Within MS2, Mg2Sc2O5 (P63/mmc) (remark: doubtful: it includes the strain energy of another functional's geometry) is found to have an energy of formation of -3.23 eV/atom. orthorhombic cadmium orthogermanate (Pbam, orthorhombic) was studied in SevenNet-l3i5 (machine-learned potential) (remark: without LO-TO splitting), where its top optical phonon equals 599 cm-1. Within mTASK, β-tridymite silicon dioxide (+1.5% [11-20]/[0001] shear strain) is found to have a mean electron mass of 0.58 m_e. When SiO2 (amorphous) is measured, the electron mass is 0.5 m_e (film, tunnelling effective mass, thermally grown thin oxide, Fowler-Nordheim tunnelling). Within SevenNet-l3i5 (machine-learned potential), monoclinic Ba2Mg6GaSi2 (Cm, monoclinic) is found to have a bulk modulus of 36 GPa. Within DFT (r2SCAN), trigonal VMoSiC3 (P3m1, trigonal) is found to have a density of 5.088 g/cm³, a mean distance to the nearest neighbour of 1.928 Å, a lattice constant a of 3.104 Å, a lattice constant c of 8.252 Å and a mean distance from the Mo site to its 4 nearest neighbours of 2.049 Å. Zr3TiO8 (P-43m) (-1.2% biaxial strain in the (001) plane) was studied in DFT (PBEsol), where its volume equals 10.6 Å³/atom. Within hybrid DFT (HSE06), trigonal La2Co2ZnCd (P-3m1, trigonal) (with the lattice vectors of La2Pd2ZnCd) is found to have a net moment of 0.60 μB/atom. SnReS2Se2 (Pm) (at 4 GPa) was studied in hybrid DFT (HSE06), where its density of states within about 0.2 eV of the Fermi level equals 0.477 states/eV per atom. Cs6AgAuO2 (P-6m2) was studied in DFT (r2SCAN), where its energy of formation equals -0.78 eV/atom. tetragonal AgAuCu2In8 (I4/mmm, tetragonal) was studied in PET-OMat-S (machine-learned potential), where its energy of formation equals -0.08 eV/atom. monoclinic Na2Se5 (C2/m, monoclinic) (+0.75% [001]/[010] shear strain) was studied in DFT (r2SCAN), where its onset of strong absorption (10 per μm) equals 1.525 eV, its reflectance at 589 nm equals 44.33 %, its refractive index at 589 nm equals 4.218, its extinction coefficient at 589 nm equals 1.755, its refractive index at 193 nm equals 1.638 and its extinction coefficient at 193 nm equals 1.128. Within DFT (r2SCAN), LaSbO4 (I41/a) is found to have a mean electron mass of 0.48 m_e. Within DFT (LDA), hexagonal WMo2Se4Te2 (P-6m2, hexagonal) is found to have a calculated smallest direct gap of 0.596 eV. hexagonal HfPdGa (P-62m, hexagonal) was studied in hybrid DFT (HSE06), where its energy of formation equals -0.84 eV/atom. Within PET-OMat-S (machine-learned potential), monoclinic NpCuTe2 (P21/c, monoclinic) (remark: doubtful: it relaxed to a cell whose proportions differ from the given one's by over 8%) is found to have a lowest optical phonon at the zone centre (negative if imaginary) of 35.79 cm⁻¹. Within LAK, wolframite-type nickel(II) tungstate (under biaxial strain of +2% in the (010) plane, other dimensions fixed) is found to have a calculated band gap of 2.03 eV. As measured, unstrained NiWO4 (monoclinic wolframite, P2/c) has a band gap of 3.0 eV (powder, 300 K, optical absorption). Within DFT (r2SCAN), monoclinic Au3PTe2S2 (Pc, monoclinic) is found to have a mean electron mass of 0.57 m_e. orthorhombic Pd2B (Pnnm, orthorhombic) (uniaxial strain ∥ [010]: -1.6%) was studied in AM05, where its density of states within about 0.2 eV of the Fermi level equals 0.280 states/eV per atom. Within DFT (PBEsol), ZrFe2In (P4/mmm) is found to have a volume of 14.8 Å³/atom. Within DFT (r2SCAN), tetragonal FePt4Pd (P4/mmm, tetragonal) (uud spin arrangement) is found to have a density of states within about 0.4 eV of the Fermi level of 1.117 states/eV per atom, a spin polarisation near the Fermi level of -6.72 % and a largest spin moment on one atom of 3.401 μB. Within DFT (PBEsol), tetragonal PdNi3Ge2 (P4mm, tetragonal) is found to have an energy of formation of -0.39 eV/atom. triclinic TiVMn2S8 (P-1, triclinic) was studied in r2SCAN+rVV10, where its lattice constant a equals 6.569 Å, its lattice constant b equals 6.569 Å, its lattice constant c equals 6.718 Å, its density equals 3.505 g/cm³ and its mean distance to the nearest neighbour equals 2.355 Å. orthorhombic Zr3Ni4Ge4 (Immm, orthorhombic) (+4.5% [100]/[010] shear strain) was studied in PET-OMat-S (machine-learned potential), where its energy relative to the unstrained cell equals 9.516 meV/atom and its shear stress equals 4.451 GPa. Within PET-OMAD-S (machine-learned potential), K8AgAuBr6 (Immm) is found to have a shear modulus (Hill average) of 7.44 GPa, a Young's modulus (Hill average) of 18.89 GPa, a Poisson's ratio (Hill average) of 0.269, a longitudinal speed of sound in a polycrystal of 2.728 km/s, a transverse speed of sound in a polycrystal of 1.534 km/s and an elastic Debye temperature of 153.9 K. tetragonal IrRhNi4Al6 (I4mm, tetragonal) was studied in optB88-vdW, where its energy of formation equals -0.76 eV/atom. Within DFT (PBEsol), orthorhombic Ni3Li3Ga2 (Pmmm, orthorhombic) is found to have a density of 5.970 g/cm³, a mean distance to the nearest neighbour of 2.441 Å, a lattice constant a of 3.704 Å, a lattice constant b of 3.895 Å, a lattice constant c of 6.484 Å and a mean distance from the Li site to its 12 nearest neighbours of 2.570 Å. K3SeO4F (I4/mcm) (+0.75% shear strain between [100] and [001]) was studied in PBE0@PBE, where its calculated smallest direct gap equals 7.071 eV. Within hybrid DFT (HSE06), trigonal Ca2TeF2 (P-3m1, trigonal) (-1.5% (11-20) biaxial strain) is found to have a mean electron mass of 0.53 m_e. Within N12, Co3GaAl2 (I4/mmm) (I4/mmm order with 56% unlike pairs) is found to have a calculated band gap of 0.00 eV. rhombohedral GaAl6Sb4As3 (R3m, rhombohedral) was studied in TM, where its calculated smallest direct gap equals 0.527 eV. trigonal PtRuF6 (P312, trigonal) was studied in optPBE-vdW, where its density of states within about 0.2 eV of the Fermi level equals 0.547 states/eV per atom and its largest spin moment on one atom equals 0.068 μB. An isolated sheet of titanium(IV) sulfide was studied in DFT (PBEsol), where its density of states within about 0.2 eV of the Fermi level equals 0.231 states/eV per atom.